Simulation summary

khatyrkite (CuAl2) by r²SCAN+rVV10 → volume 14 Å³/atom; vs expt.: volume 14.96 Å³/atom (diffraction)
BaCu6O4 (P2_1/c) by r²SCAN+U → volume 14 Å³/atom
LaTa7O19 (Amm2) by r²SCAN → volume 13 Å³/atom
TlCu3In6SiTe13 (P1) by r²SCAN+rVV10 → volume 33 Å³/atom
CaAs2O6 (P-31m) by r²SCAN → volume 11 Å³/atom
GaSn2VO6 (R3) by r²SCAN → volume 12 Å³/atom
Fe7Sn (Im-3m) by r²SCAN → volume 13 Å³/atom
BiGaO3 (Cmc2_1) by r²SCAN → volume 13 Å³/atom
FeBe3Al2 (P63/mmc) by r²SCAN → volume 11 Å³/atom
YSb2O4Cl (P42_12) by r²SCAN → volume 17 Å³/atom
CuBe22BSe24 (P-42m) by HSE → volume 17 Å³/atom
OsZn5 (Immm) by GGA-PBEsol → volume 13 Å³/atom
Y3Zn2N4 (R-3m) by r²SCAN → volume 13 Å³/atom
ReAlSi (I4mm) by r²SCAN → volume 13 Å³/atom
tetragonal GeP (I4mm) by r²SCAN → volume 18 Å³/atom; vs expt.: GeP (C2/m): volume 20.75 Å³/atom (90 K, diffraction)
CaGaC3 (R-3m) by r²SCAN → volume 14 Å³/atom
YSc3Tc8 (P3m1) by r²SCAN → volume 17 Å³/atom
RaUO4 (Pbcm) by r²SCAN+U → volume 17 Å³/atom
CrTiTaO6 (P4_2nm) by r²SCAN → volume 11 Å³/atom
brannerite-type ZnV2O6 (C2/m) by r²SCANh → volume 11 Å³/atom; vs expt.: ZnV2O6 (C2): volume 11.07 Å³/atom (diffraction)
zinc-blende GaAs (F-43m) by HSE → volume 23 Å³/atom; vs expt.: volume 22.59 Å³/atom (diffraction)
Mg2VN2 (P-3m1) by r²SCAN → volume 12 Å³/atom
Li3B2C6 (Fmm2) by GGA-PBEsol → volume 8 Å³/atom
Mg2AsI6Br (P-1) by HSE → volume 39 Å³/atom